Computed values

compound & space group & lab value & method & remark & result \\
\hline
CsTeO2F & Cm & - & HSE06 & - & computed band gap 3.25 eV \\
NaBaH₃ & Pnma & - & r2SCAN & - & ΔH_f -0.47 eV atom⁻¹ \\
LiMnCoSn & F4̄3m & - & r2SCAN & - & density 6.97 g/cm3; formation energy with respect to competing phases 134 meV atom⁻¹; atomization energy per atom 3.31 eV atom⁻¹; Fermi-level density of states 0.45 per eV per atom \\
TlYSe₂ (0001) surface & P6₃/mmc & - & HSE06, as a correction to r2SCAN+rVV10 & - & ionisation energy calculated with HSE06 3.88 eV; hybrid-functional (HSE06) electron affinity at the most stable facet 2.23 eV \\
Cs₂KGdH₆ (111) surface & Fm3̄m & - & r2SCAN & - & E_surf 0.29 J m⁻² \\
BiPO4 & I41/amd & BiPO4 (monoclinic, P21/c): formation enthalpy = -1173 kJ/mol, or -2.026 eV/atom & r2SCAN & - & ΔH_f -2.06 eV atom⁻¹ \\
Y₂Mo₃N₆ (0001) surface & P6₃/mcm & - & r2SCAN & - & valence band maximum below the vacuum level 2.71 eV \\
Hf₂Hg₃N (0001) surface & P3̄m1 & - & r2SCAN & - & E_surf 0.49 J m⁻² \\
Ca₂MgO₃ (101̄2) surface & P3̄m1 & - & r2SCAN & - & E_surf 0.76 J m⁻² \\
spinel Co₂MnS₄ & - & - & r2SCAN & - & volume 16.0 Å3/atom \\
Ca₃Cu₂O₄Cl₂ & I4/mmm & - & r2SCAN+rVV10 & - & volume 14.1 Å3/atom \\
InAl4N5 & P21 & - & r2SCAN & - & volume 11.3 Å3/atom \\
Ca₂ScO₃ & I4/mmm & - & r2SCAN & - & density 3.77 g/cm3; formation energy with respect to competing phases 98 meV atom⁻¹; atomization energy per atom 5.91 eV atom⁻¹; Fermi-level density of states 0.24 per eV per atom \\
LiSrAs & Pnma & - & r2SCAN+rVV10 & - & shear modulus μ 31 GPa; modulus of elasticity in tension 76 GPa \\
GdIn₇Se₂₀ & P1 & - & r2SCAN+rVV10 & the magnetic order is undecided & magnetization M 0.25 Bohr magnetons per atom \\
CoO2 & Fd-3m & CoO2 (Cm): volume = 10.12 Å³/atom (diffraction) & r2SCAN+U & - & volume 10.2 Å3/atom \\